Within DFT-r2SCAN, the (102) surface of TlCu4Se3 [P4/mmm] is found to have an E_vac − EF of 4.9 eV. Within DFT-r2SCAN, monoclinic Cu2SiS3 is found to have a formation energy per atom of -0.6 eV atom⁻¹. Within DFT-HSE06, Ga10Ge2O19 [P1] is found to have a calculated Eg of 3.8 eV. La(CN2)Cl [P2_1/m] was studied in r2SCAN+rVV10, where its mean atomic volume equals 16 A^3/atom. Experiment gives it a volume of 15.92 Å³/atom (diffraction). the Nb6OsPt (201) surface [Pm-3] was studied in DFT-r2SCAN, where its E_vac − EF equals 4.1 eV. Ti4ZnAl11 [P4/mmm] was studied in DFT-r2SCAN, where its formation energy per atom equals -0.4 eV atom⁻¹. the RhIr7 (111) surface [Fm-3m] (slab: large) was studied in RPBE, where its RPBE-calculated hydrogen adsorption energy ΔE_H* equals -0.34 eV, its DFT-RPBE CO adsorption energy equals -1.784 eV and its E_ads(H) − E_ads(CO) (RPBE) equals 1.45 eV. LiTbS2 [R-3m] was studied in rev-vdW-DF2, where its formation energy per atom equals -2.0 eV atom⁻¹. Within DFT-r2SCAN, the B interstitial (B_i) in Ti4GeN2 [Cmcm] is found to have a change in the cell's net magnetic moment due to a single boron interstitial of 0.00 μB. the PuPd8 (301) surface [I4/mmm] was studied in DFT-r2SCAN, where its surface energy σ equals 1.4 J m-2. Ag2HgSiS4 [I-42m] was studied in DFT-r2SCAN, where its shallow-donor binding energy in the hydrogenic effective-mass approximation equals 18.0 meV, its effective donor Bohr radius aD equals 31.3 Å and its static permittivity εs in the screened Coulomb potential of a point charge equals 13.0. BaZn2O3 [Cmcm] was studied in DFT-HSE06, where its calculated Eg equals 2.9 eV. the Y4Zr3O12 (111) surface [P-1] was studied in DFT-r2SCAN (remark: with the H2O split), where its E_ads(H2O) equals -1.47 eV. Ba15MoP48 [P1] was studied in r2SCANh, where its formation energy per atom equals -0.8 eV atom⁻¹. Within r2SCAN+U, pseudobrookite-type Sc2TiO5 is found to have a net magnetic moment μ of 0.0 μB/atom. Within r2SCAN+DMFT at 600 K with a fixed double counting, paramagnetic, Zr5Co4Ni [P4/mmm] (double counting: fixed, kelvin: 600) is found to have an Eg (DMFT, paramagnetic) of 0.0 eV.